{"formula": "monoclinic Ga2O3", "case": "Ni dopant on a Ga site", "xc": "the study of a defect in HSE06 (with r2SCAN's lattice and size correction)", "defect's donor level by HSE06, below the conduction-band bottom [eV]": 3.18, "defect's acceptor level by HSE06, above the valence-band top [eV]": 1.72, "defect's deepest level by HSE06, from the nearer band edge [eV]": 1.72}
{"formula": "monoclinic N1 Ni27 Si36", "sg": "Cm", "case": "spin-restricted", "xc": "r2SCAN meta-GGA", "volume [Å³/atom]": 13}
{"formula": "CaSn2F6", "sg": "P21/c", "xc": "r2SCAN+rVV10", "shear modulus [GPa]": 17, "Young's modulus [GPa]": 44}
{"formula": "ScTi3N4", "sg": "Cmmm", "xc": "r2SCAN meta-GGA", "net moment [μB/atom]": 0.0}
{"formula": "TlBiO2", "sg": "C2/c", "xc": "DD-r2SCANH with spin-orbit coupling", "excess of the least direct gap over the band gap by DD-r2SCANH [eV]": 0.88}
{"formula": "tetragonal Ag2 Pt1 Y3(111) surface", "sg": "P4/mmm", "xc": "r2SCAN meta-GGA", "remark": "perhaps lowered by a distortion", "surface energy [J/m2]": 1.1}
{"formula": "defect stannite ZnGa2Se4(103) surface", "xc": "r2SCAN meta-GGA", "surface energy [J/m2]": 0.4}
{"formula": "orthorhombic As4 Ca3 Pd4(110) surface", "sg": "Pmmm", "xc": "r2SCAN meta-GGA", "work function [eV]": 3.9}
{"formula": "ScZr2N3", "sg": "P-3m1", "xc": "r2SCAN meta-GGA", "volume [Å³/atom]": 12}
{"formula": "monoclinic Nb12 Te16 Tl1", "sg": "Cm", "xc": "r2SCAN+rVV10", "energy of formation [eV/atom]": -0.6}
{"formula": "tetragonal Ni3 Zn1", "sg": "I4/mmm", "xc": "r2SCAN meta-GGA", "density [g/cm³]": 9.04, "energy above competing phases [meV/atom]": 20, "states at Fermi level [per eV per atom]": 0.77}
{"formula": "orthorhombic Cd1 Cs1 Nd1 Te3", "sg": "Cmcm", "xc": "HSE06 hybrid DFT", "remark": "4f levels left out", "calculated band gap [eV]": 2.1}
{"formula": "triclinic O40 S8 Ti7 V1", "sg": "P1", "xc": "HSEsol", "volume [Å³/atom]": 13}
{"formula": "Mg8Sc15TiO32", "sg": "R-3m", "xc": "PBE0", "remark": "the magnetic order is undecided", "net moment [μB/atom]": 0.0}
{"formula": "GaGeTe", "sg": "R-3m", "xc": "DD-r2SCANH with spin-orbit coupling", "excess of the least direct gap over the band gap by DD-r2SCANH [eV]": 0.00}
{"formula": "triclinic La1 Li1 O8 W2", "sg": "P-1", "xc": "HSE06 hybrid DFT", "calculated least direct gap [eV]": 5.13}
{"formula": "Sc2TeSe2", "sg": "Immm", "case": "pH: 7", "xc": "a Pourbaix diagram (r2SCAN+rVV10, with tabulated energies of ions and oxides)", "driving force to decompose in water at pH 7 and 1.23 V [eV per atom]": 4.29, "share of its atoms other than O and H that dissolve or leave as gas at pH 7 and 1.23 V [%]": 40, "volume of the solids with oxygen that it turns into at pH 7 and 1.23 V, over its own": 0.8}
{"formula": "rhombohedral Ge1 Ni1 O3(0001) surface", "sg": "R-3", "xc": "r2SCAN+U+rVV10", "ionization energy [eV]": 5.8}
{"formula": "orthorhombic GdCrO3", "experimental value": "band gap 3.21 eV (powder, UV-Vis diffuse reflectance), optical gap 3.21 eV (from a Tauc plot for a direct gap, at an unstated temperature, by diffuse reflectance, on a powder)", "xc": "HSE06 hybrid DFT", "calculated least direct gap [eV]": 4.48, "calculated band gap with spin-orbit coupling [eV]": 4.39}
{"formula": "cubic Li1 Pt3(211) surface", "sg": "Pm-3m", "xc": "r2SCAN meta-GGA", "work function [eV]": 4.7}
{"formula": "monoclinic Li7 O16 W5", "sg": "Cm", "xc": "r2SCAN meta-GGA", "remark": "the magnetic order is undecided", "largest atomic moment [μB]": 0.16, "magnetisation [T]": 0.04, "lead of parallel spins over the best other order [meV per magnetic atom]": -1}
{"formula": "triclinic Ca1 Gd1 O12 P3 Th1", "sg": "P1", "xc": "r2SCAN meta-GGA", "density [g/cm³]": 5.52, "energy above competing phases [meV/atom]": 12, "cohesive energy [eV/atom]": 6.34}
{"formula": "hexagonal Ni6 Si4 Y1(20-21) surface", "sg": "P-6m2", "xc": "RPBE", "adsorption energy of whole N2 in RPBE [eV]": -0.20}
{"formula": "triclinic ordered TiGe0.25Si1.75(23-1) surface", "sg": "P-1", "xc": "r2SCAN+rVV10", "work function [eV]": 4.5}